DFT results

crystal & space group & case & method & remark & result & measured \\
\hline
InAlO$_{3}$ (indium aluminum oxide) & R$\bar{3}$c & - & SevenNet-l3i5 (machine-learned potential) & - & G$_{VRH}$ 61.56 GPa; E$_{Hill}$ 164.9 GPa; C11 290.8 GPa; C12 223.3 GPa; C13 69.59 GPa; C33 270.8 GPa & - \\
ferroselite (FeSe$_{2}$) & - & - & DFT (PBE) & - & G$_{VRH}$ 90.81 GPa; E$_{Hill}$ 216.1 GPa; ν$_{H}$ 0.190; polycrystalline longitudinal elastic wave velocity v$_{l}$ 5.824 km s⁻¹; transverse wave speed c$_{T}$ in a polycrystalline solid 3.604 km s⁻¹ & - \\
MgZn$_{4}$O$_{5}$ (magnesium zinc oxide) & R$\bar{3}$m & - & rigid-ion Morse (force field) & - & G$_{VRH}$ 110.9 GPa; E$_{Hill}$ 277.6 GPa; C11 338.4 GPa; C12 113.3 GPa; C13 106.1 GPa; C33 345.6 GPa & - \\
Al$_{6}$PAs$_{2}$Sb$_{3}$ & Pm & - & DFT (PBEsol) & - & G$_{VRH}$ 33.91 GPa; E$_{Hill}$ 86.25 GPa; harmonic mean of the directional hole effective masses 0.223 m₀ & - \\
cubic SrZrO$_{3}$ & Pm$\bar{3}$m & - & PET-OMAD-S (machine-learned potential) & - & G$_{VRH}$ 89.02 GPa; E$_{Hill}$ 224.6 GPa; C11 327.9 GPa; C12 71.78 GPa; C44 69.54 GPa; ν$_{H}$ 0.262 & SrZrO3 (Pnma): Poisson's ratio 0.25; SrZrO3 (perovskite, Pnma): Young's modulus 170 GPa \\
zinc blende MgTe & - & - & DFT (PBE) & - & G$_{VRH}$ 12.52 GPa; E$_{Hill}$ 33.46 GPa; C11 44.38 GPa; C12 29.07 GPa; C44 17.40 GPa & - \\
Co$_{3}$Cu$_{4}$Pt intermetallic & P3m1 & - & EAM (force field) & - & G$_{VRH}$ 50.54 GPa; E$_{Hill}$ 136.8 GPa; C11 228.0 GPa; C12 141.4 GPa; C13 99.31 GPa; C33 262.5 GPa & - \\
GaAlNP & R3m & - & PET-MAD-S 1.6 (machine-learned potential) & - & G$_{VRH}$ 54.25 GPa; E$_{Hill}$ 137.6 GPa; C11 164.0 GPa; C12 56.97 GPa; C13 50.88 GPa; C33 257.6 GPa & - \\
Sr$_{2}$ZrTiO$_{6}$ (strontium zirconium titanium oxide) & Amm2 & input structure: Amm2 (No. 38) & rigid-ion Morse (force field) & doubtful & G$_{VRH}$ 101.5 GPa; E$_{Hill}$ 255.0 GPa; ν$_{H}$ 0.257; polycrystalline longitudinal elastic wave velocity v$_{l}$ 7.784 km s⁻¹; transverse wave speed c$_{T}$ in a polycrystalline solid 4.452 km s⁻¹; elastic Debye temperature θ$_{D}$ 621.4 K & - \\
Co$_{3}$Fe intermetallic & Pm$\bar{3}$m & - & MACE-MPA-0 (machine-learned potential) & - & G$_{VRH}$ 47.11 GPa; E$_{Hill}$ 127.7 GPa; C11 164.2 GPa; C12 137.6 GPa; C44 101.8 GPa & - \\
Cu$_{2}$ScGaO$_{4}$ (copper scandium gallium oxide) & P$\bar{3}$m1 & - & r2SCAN meta-GGA & - & G$_{VRH}$ 54.19 GPa; E$_{Hill}$ 145.9 GPa; C11 227.3 GPa; C12 84.98 GPa; C13 107.4 GPa & - \\
Sr$_{2}$HfTiO$_{6}$ (strontium hafnium titanium oxide) & Amm2 & - & MACE-MPA-0 (machine-learned potential) & - & G$_{VRH}$ 78.67 GPa; E$_{Hill}$ 197.4 GPa; ν$_{H}$ 0.255; polycrystalline longitudinal elastic wave velocity v$_{l}$ 6.236 km s⁻¹; transverse wave speed c$_{T}$ in a polycrystalline solid 3.577 km s⁻¹; elastic Debye temperature θ$_{D}$ 497.6 K & - \\
SiGe & P6$_{3}$/mmc & - & MACE-MPA-0 (machine-learned potential) & - & G$_{VRH}$ 21.51 GPa; E$_{Hill}$ 59.01 GPa; ΔE relative to Imm2 337.2 meV/atom; ν$_{H}$ 0.372; polycrystalline longitudinal elastic wave velocity v$_{l}$ 4.810 km s⁻¹; transverse wave speed c$_{T}$ in a polycrystalline solid 2.175 km s⁻¹ & - \\
InAl$_{2}$As$_{3}$ (indium aluminum arsenide) & P3m1 & - & PET-MAD-S 1.6 (machine-learned potential) & - & G$_{VRH}$ 33.72 GPa; E$_{Hill}$ 85.95 GPa; C11 113.9 GPa; C12 41.06 GPa; C13 33.86 GPa; C33 126.2 GPa & - \\
SnGe (tin germanide) & Pmma & - & DFT (PBEsol) & - & G$_{VRH}$ 26.63 GPa; E$_{Hill}$ 68.11 GPa; ν$_{H}$ 0.279; empirically estimated Vickers hardness 4.021 GPa; polycrystalline longitudinal elastic wave velocity v$_{l}$ 3.973 km s⁻¹; transverse wave speed c$_{T}$ in a polycrystalline solid 2.200 km s⁻¹ & - \\
GaN (gallium nitride) & Fm$\bar{3}$m & at the lattice parameters of AlN & PET-OMAD-S (machine-learned potential) & - & G$_{VRH}$ 227.2 GPa; E$_{Hill}$ 567.5 GPa; C11 643.0 GPa; C12 243.7 GPa; C44 247.6 GPa & unstrained GaN (P63mc): shear modulus 123 GPa (isotropic average of measured elastic constants); unstrained GaN (hexagonal, P63mc): Young's modulus 305 GPa (Voigt average of measured single-crystal stiffnesses) \\
ZnHg$_{3}$Te$_{4}$ (zinc mercury telluride) & Cm & - & Stillinger-Weber (force field) & - & G$_{VRH}$ 15.86 GPa; E$_{Hill}$ 42.57 GPa; ν$_{H}$ 0.342; polycrystalline longitudinal elastic wave velocity v$_{l}$ 2.957 km s⁻¹; transverse wave speed c$_{T}$ in a polycrystalline solid 1.447 km s⁻¹; elastic Debye temperature θ$_{D}$ 152.0 K & - \\
Mg4SSe2Te & Cm & - & PET-OMAD-S (machine-learned potential) & - & G$_{VRH}$ 13.93 GPa; E$_{Hill}$ 37.83 GPa; ν$_{H}$ 0.357; polycrystalline longitudinal elastic wave velocity v$_{l}$ 4.418 km s⁻¹; transverse wave speed c$_{T}$ in a polycrystalline solid 2.081 km s⁻¹; elastic Debye temperature θ$_{D}$ 233.1 K & - \\
ZnSiN$_{2}$ & R3m & - & DFT-LDA & - & G$_{VRH}$ 96.57 GPa; E$_{Hill}$ 249.5 GPa; C11 356.1 GPa; C12 129.8 GPa; C13 106.3 GPa & - \\
NaCl-type GaP & - & - & PET-OMAD-S (machine-learned potential) & - & G$_{VRH}$ 30.81 GPa; E$_{Hill}$ 82.33 GPa; energy relative to zinc blende 340.6 meV/atom; ν$_{H}$ 0.336; polycrystalline longitudinal elastic wave velocity v$_{l}$ 4.958 km s⁻¹; transverse wave speed c$_{T}$ in a polycrystalline solid 2.464 km s⁻¹ & GaP (F-43m): shear modulus 56.5 GPa, Young's modulus 140 GPa, Poisson's ratio 0.31 (single crystal), longitudinal speed of sound 6.32 km/s (298 K), transverse speed of sound 3.75 km/s \\
IrCuAl2 & P4/mmm & - & PET-OMat-S (machine-learned potential) & - & G$_{VRH}$ 63.71 GPa; E$_{Hill}$ 168.6 GPa; C11 237.5 GPa; C12 109.3 GPa; C13 143.3 GPa; C33 173.4 GPa & - \\
TaNbS$_{5}$ (tantalum niobium sulfide) & Pmn2$_{1}$ & - & MACE-MPA-0+D3(BJ) (machine-learned potential) & doubtful: it relaxed to a cell whose proportions differ from the given one's by over 8% & G$_{VRH}$ 7.64 GPa; E$_{Hill}$ 20.70 GPa & - \\
cubic LaH$_{2}$ & - & - & PET-OMat-S (machine-learned potential) & - & G$_{VRH}$ 31.36 GPa; E$_{Hill}$ 80.42 GPa; C11 84.44 GPa; C12 50.15 GPa; C44 46.94 GPa; ν$_{H}$ 0.282 & - \\
TaCu intermetallic & P4/mmm & - & PET-OMAD-S (machine-learned potential) & - & G$_{VRH}$ 63.94 GPa; E$_{Hill}$ 171.2 GPa; C11 258.1 GPa; C12 163.3 GPa; C13 123.2 GPa; C33 258.1 GPa & - \\
Ba3ZrSn2O9 & P-3m1 & - & MACE-MPA-0 (machine-learned potential) & - & G$_{VRH}$ 82.51 GPa; E$_{Hill}$ 205.9 GPa; C11 244.3 GPa; C12 80.03 GPa; C13 82.68 GPa; C33 244.8 GPa & - \\
Cd$_{2}$VAsO$_{7}$ & C2/m & C2/m-ordered, unlike-pair fraction 100% & SevenNet-0 (machine-learned potential) & - & G$_{VRH}$ 24.27 GPa; E$_{Hill}$ 66.45 GPa; largest normal-mode wavenumber at the simulation cell's Brillouin-zone center 882.1 cm-1; total energy with respect to the Cm-ordered phase -0.013 meV/atom; ν$_{H}$ 0.369; polycrystalline longitudinal elastic wave velocity v$_{l}$ 4.963 km s⁻¹ & - \\
FeAl$_{2}$ intermetallic & I4/mmm & at the lattice parameters of RuAl$_{2}$ & MACE-MPA-0 (machine-learned potential) & - & G$_{VRH}$ 57.57 GPa; E$_{Hill}$ 133.0 GPa; C11 93.15 GPa; C12 38.92 GPa; C13 48.76 GPa; C33 131.4 GPa & - \\
Ni3Pd & P-3m1 & - & EAM (force field) & - & G$_{VRH}$ 55.31 GPa; E$_{Hill}$ 146.6 GPa; C11 242.3 GPa; C12 124.5 GPa; C13 78.19 GPa; C33 220.8 GPa & - \\
Zn4SeTe3 & Pm & - & Stillinger-Weber (force field) & - & G$_{VRH}$ 26.00 GPa; E$_{Hill}$ 68.80 GPa; ν$_{H}$ 0.323; polycrystalline longitudinal elastic wave velocity v$_{l}$ 4.222 km s⁻¹; transverse wave speed c$_{T}$ in a polycrystalline solid 2.158 km s⁻¹; elastic Debye temperature θ$_{D}$ 240.3 K & - \\
Mn$_{2}$PI & Cm & - & MACE-MPA-0 (machine-learned potential) & doubtful & G$_{VRH}$ 15.17 GPa; E$_{Hill}$ 39.62 GPa; largest normal-mode wavenumber at the simulation cell's Brillouin-zone center 320.3 cm-1; ν$_{H}$ 0.306; polycrystalline longitudinal elastic wave velocity v$_{l}$ 3.188 km s⁻¹; transverse wave speed c$_{T}$ in a polycrystalline solid 1.685 km s⁻¹ & - \\
Fe$_{3}$Al$_{3}$S$_{4}$O$_{4}$ & R3m & - & PET-OMat-S (machine-learned potential) & - & G$_{VRH}$ 21.18 GPa; E$_{Hill}$ 59.65 GPa; C11 136.7 GPa; C12 109.3 GPa; C13 72.25 GPa; C33 199.2 GPa & - \\
ZrWSi$_{4}$ (zirconium tungsten silicide) & F222 & - & PET-OMat-S (machine-learned potential) & - & G$_{VRH}$ 119.5 GPa; E$_{Hill}$ 288.0 GPa & - \\